Q: What does SCAN0 give for Cu2Bi2HfO4SeS (space group Cmcm)?
A: The calculated energy gap is 2.2 eV.

Task: estimate the optB86b-vdW result for SrAu2SnSe2S2 (space group C2).
Answer: calculated energy gap 0.8 eV

Q: What does HSE06+D3(BJ) give for TiSn2S2Te3Se (space group Cm)?
A: The calculated energy gap is 0.0 eV.

Task: estimate the hybrid DFT (HSE06) result for a thin film exposing the (010) face of Sc2Ni2Zn (about 8 Å thick (on the ordered crystal's own axes), with Ir for the outermost Ni).
Answer: calculated energy gap 0.0 eV

Q: What does PBEsol+DMFT give for the (11-20) CoWP2 surface (space group P63/mmc) (4.9 Å film)?
A: The calculated energy gap is 0.0 eV.

Task: estimate the DFT (r2SCAN) result for Sc5NiAg4 (space group P4/mmm).
Answer: calculated energy gap 0.0 eV

Q: What does DFT (PBEsol) give for the (11-20) CaNiSi2 surface (space group P63/mmc) (3.8 Å film)?
A: The calculated energy gap is 0.0 eV.

Task: estimate the hybrid DFT (HSE06) result for the (100) La8Al2Ge surface (space group C2/m) (8.8 Å film).
Answer: calculated energy gap 0.0 eV

Task: estimate the hybrid DFT (HSE06) result for Cu3PS4 (copper thiophosphate) (space group P-43m).
Answer: calculated energy gap 0.9 eV

Task: estimate the hybrid DFT (HSE06) result for the (110) TiIr4Al5 surface (space group P4/mmm) (8.3 Å film).
Answer: calculated energy gap 0.0 eV

Q: What does DFT (PBEsol) give for NpBr3 (neptunium tribromide) (space group P63/m) (remark: doubtful: the gap is so narrow that the bands may be crossed or inverted)?
A: The calculated energy gap is 0.1 eV.

Task: estimate the DFT (PBEsol) result for the (010) surface of KNaC2 (space group Pnma) (10.9 Å film).
Answer: calculated energy gap 3.6 eV

Task: estimate the hybrid DFT (HSE06) result for the (100) surface of V2Sn (space group I4/mmm) (6.5 Å film).
Answer: calculated energy gap 0.0 eV

Task: estimate the DFT (PBEsol) result for a thin film exposing the (110) face of GaO (gallium monoxide) (about 9 Å thick, with In for the outermost Ga) (remark: doubtful: a missing or small moment may come from starting with too little spin, or none).
Answer: calculated energy gap 0.0 eV

Q: What does HISS give for Y2GaTe (space group Cmcm)?
A: The calculated energy gap is 0.0 eV.

Q: What does DFT (PBEsol) give for the (110) Ag4CuIn surface (space group P4/mmm) (8.4 Å film)?
A: The calculated energy gap is 0.0 eV.

Task: estimate the GW (G0W0 from r2SCAN) result for the (010) HgGa2Se2 surface (space group C2/m) (5.6 Å film).
Answer: calculated energy gap 2.5 eV

Q: What does HISS give for the (101) surface of SrCu4Ga4 (space group I4/m) (7.9 Å film)?
A: The calculated energy gap is 0.0 eV.

Q: What does DFT (PBEsol) give for the (110) surface of Mn4Co3Ni (space group P4/mmm) (10.0 Å film)?
A: The calculated energy gap is 0.0 eV.

Q: What does HISS give for Ca2LaAu2 (space group P4/mbm)?
A: The calculated energy gap is 0.0 eV.

Q: What does r2SCAN+rVV10 give for MgCoGe (space group P4/nmm)?
A: The calculated energy gap is 0.0 eV.

Task: estimate the r2SCAN+SOC result for TaIr3 (space group R-3m).
Answer: calculated energy gap 0.0 eV

Task: estimate the hybrid DFT (HSE06) result for Sr4Ag3AuBi4 (space group P-43m).
Answer: calculated energy gap 0.0 eV

Q: What does hybrid DFT (HSE06) give for the (11-20) Mo4InGeC2 surface (space group P-6m2) (4.7 Å film)?
A: The calculated energy gap is 0.0 eV.

Experimentally, bulk Li2O (Fm-3m) has a band gap of 8.0 eV.
Q: What does DFT (PBEsol) give for the (110) face of Li2O (lithium oxide) (space group P42/mnm) (12.1 Å film)?
A: The calculated energy gap is 2.1 eV.

Task: estimate the hybrid DFT (HSE06) result for the (11-20) BaSrPtZn surface (space group R3m) (4.4 Å film).
Answer: calculated energy gap 0.0 eV

Task: estimate the hybrid DFT (HSE06) result for KHS (potassium hydrosulfide) (space group Cmcm).
Answer: calculated energy gap 4.3 eV

Task: estimate the DFT-LDA result for the (100) Mg5Sc3 surface (space group I4/mmm) (12.6 Å film).
Answer: calculated energy gap 0.0 eV

Q: What does DFT (PBEsol) give for Ru5Ir4 (space group I4/mmm)?
A: The calculated energy gap is 0.0 eV.

Task: estimate the hybrid DFT (HSE06) result for a thin film exposing the (10-10) face of LaScPd2Ga2 (about 12 Å thick, with Zn for the outermost Ga).
Answer: calculated energy gap 0.0 eV

Task: estimate the r2SCAN+SOC result for the (11-20) LaYAsSb surface (space group R3m) (10.8 Å film).
Answer: calculated energy gap 0.0 eV

Task: estimate the DFT (r2SCAN) result for the (010) Pb5S4Te surface (space group Immm) (12.1 Å film).
Answer: calculated energy gap 1.4 eV